Within DFT (PBEsol), Ru_Sb in permingeatite (Cu3SbSe4) (1-in-4 replacement) is found to have a substitution energy of 0.7 eV. Nb4Co2Ag (space group Cmmm) was studied in DFT-LDA, where its density of states within about 0.4 eV of the Fermi level equals 1.076 states/eV per atom. Within DFT (PBEsol), Ga_Fe (next to 8 Fe) in cubic Fe3Ge (space group #225) (1-in-24 replacement) is found to have a substitution energy of 0.4 eV. Be2GeSiAsP3 (space group P1) was studied in hybrid DFT (HSE06), where its energy of formation equals -0.4 eV/atom. Si_O in tetragonal barium molybdate(VI) (1-in-16 replacement) was studied in DFT (PBEsol), where its substitution energy equals 6.7 eV. The (010) surface of V2TiMoO8 (space group Cmm2) (9.9 Å film) was studied in r²SCAN+rVV10, where its surface energy equals 0.9 J/m2. As_Ge (site 2 of 3) in tetragonal CuGe4Ni3Y2 (space group #115) (1-in-12 replacement) was studied in rev-vdW-DF2 (remark: doubtful: it includes the strain energy of another functional's geometry), where its substitution energy equals 0.0 eV. Hf_Al in chalcopyrite copper aluminium ditelluride (10% Hf doping) was studied in DFT (PBEsol), where its calculated gap between filled and empty levels equals 0.179 eV. The (100) face of tetragonal Li2RaSe4Sn (space group #121) (10.7 Å thick film) was studied in hybrid DFT (HSE06), where its calculated band gap equals 2.9 eV. orthorhombic AsNV3 (space group #63) was studied in DFT (r2SCAN), where its lattice constant a equals 3.150 Å, its lattice constant b equals 9.996 Å, its lattice constant c equals 7.526 Å, its density equals 6.777 g/cm³, its mean distance to the nearest neighbour equals 2.091 Å and its shortest distance between two atoms equals 1.922 Å. Within DFT (PBEsol), trigonal HfN6Nb2V3 (space group #156) is found to have a density of states within about 0.4 eV of the Fermi level of 0.381 states/eV per atom. The (110) face of tetragonal CoPdV2 (space group #123) (3.7 Å thick film) was studied in hybrid DFT (HSE06), where its calculated band gap equals 0.0 eV. Within vdW-DF, zinc-blende SiGe (space group F-43m) is found to have a calculated band gap of 0.7 eV. When Si0.5Ge0.5 (alloy, amorphous) is measured, the optical gap is 1.45 eV (film, hydrogenated a-Si,Ge:H, about 50 at.% Ge, glow discharge, Tauc plot). Within SOGGA, tetragonal Pt2PuSi2 (space group #129) (remark: not the ground state) is found to have a net moment of 1.0 μB/atom. Zr_Ta in A15 AuTa3 (1-in-24 replacement) was studied in optB88-vdW (remark: doubtful: it includes the strain energy of another functional's geometry), where its substitution energy equals -0.3 eV. cubic zinc dioxide was studied in evGW@r²SCAN, where its calculated widest gap near the Fermi level equals 6.244 eV and its calculated gap between filled and empty levels equals 6.244 eV. Measurements on ZnO2 (Pa-3) find a band gap of 4.6 eV (nanostructure, optical absorption). Within hybrid DFT (HSE06), Al_i^{0} in tetragonal AgAl2LiS4 (space group #82) (32-atom host supercell) is found to have a calculated widest gap near the Fermi level of 1.647 eV and a calculated gap between filled and empty levels of 0.000 eV. Within hybrid DFT (HSE06), Zn_Ga (site 2 of 2) in triclinic ordered In0.5Ga0.5P (space group #1) (1-in-8 replacement) is found to have a calculated widest gap near the Fermi level of 1.817 eV and a calculated gap between filled and empty levels of 0.000 eV. Measurements on undoped In0.5Ga0.5P (alloy, F-43m) find a band gap of 1.9 eV (298 K, direct, disordered, lattice-matched to GaAs, spectroscopic ellipsometry). tetragonal ordered SrHf0.5Zr0.5O3 (space group #87) was studied in HSE06+BSE, where its binding energy of the lowest direct exciton equals 0.555 eV and its refractive index at 589 nm with excitons equals 2.157. Cd_Si in trigonal diiron silicide (space group #164) (1-in-12 replacement) was studied in BEEF-vdW, where its density of states within about 0.4 eV of the Fermi level equals 0.742 states/eV per atom, its spin polarisation near the Fermi level equals 19.94 %, its net spin moment of the cell equals 23.82 μB and its largest spin moment on one atom equals 2.496 μB. rhombohedral AgCu2Sn3 (space group #167) was studied in hybrid DFT (HSE06), where its energy of formation equals 0.0 eV/atom. Cd4Hg6Se4Te5S (space group Pm) was studied in PET-OMat-S (machine-learned potential), where its volume equals 33 Å³/atom. Within DFT-LDA, rhombohedral BrH3O (space group #160) is found to have a hole mass (harmonic mean over directions) of 1.373 m_e. tetragonal ordered SrMg0.5Zn0.5Bi2 (space group #119) was studied in DFT (PBEsol), where its shear modulus (Hill average) equals 24.30 GPa, its Young's modulus (Hill average) equals 59.62 GPa, its elastic constant C11 equals 81.93 GPa, its elastic constant C12 equals 33.79 GPa, its elastic constant C13 equals 19.84 GPa and its elastic constant C33 equals 41.46 GPa. orthorhombic Ag2BiNa4Sb (space group #38) was studied in DFT (r2SCAN), where its lattice constant a equals 5.766 Å, its lattice constant b equals 9.313 Å and its lattice constant c equals 7.987 Å. Within r²SCAN+D3(BJ)-ATM, Nb_W in cubic tungsten dinitride (space group #227) (1-in-8 replacement) (remark: doubtful) is found to have a net spin moment of the cell of 0.000 μB and a largest spin moment on one atom of 0.000 μB. Within DFT (r2SCAN), the (001) face of monoclinic Cu6PdPt5 (space group #10) (19.5 Å thick film) is found to have a mean distance to the nearest neighbour of 2.624 Å, a distance between the film's outermost nuclei of 17.39 Å and a shortest distance between two atoms of 2.606 Å. Within DFT (r2SCAN), Sn_Zn in rhombohedral Al2Au4LaZn (space group #166) (1-in-4 replacement) is found to have a lattice constant a of 4.373 Å, a lattice constant c of 28.68 Å, a mean distance from the doped site to its 8 nearest neighbours of 2.873 Å and a change in volume per atom of 2.671 %. tetragonal Al4NiPt2Ru (space group #139) was studied in hybrid DFT (HSE06), where its density of states within about 0.4 eV of the Fermi level equals 0.247 states/eV per atom. Within r²SCAN+D3(BJ), Sc_Cu^{0} (site 3 of 3) in orthorhombic Cu5MgSc6 (space group #65) (36-atom host supercell) is found to have a density of states within about 0.4 eV of the Fermi level of 0.811 states/eV per atom. monoclinic ordered YSc1.5Al0.5N3 (space group #5) was studied in DFT-LDA, where its calculated widest gap near the Fermi level equals 0.243 eV and its calculated gap between filled and empty levels equals 0.243 eV. monoclinic F10LaLuSr2 (space group #5) was studied in SevenNet-0 (machine-learned potential), where its energy of formation equals -4.0 eV/atom.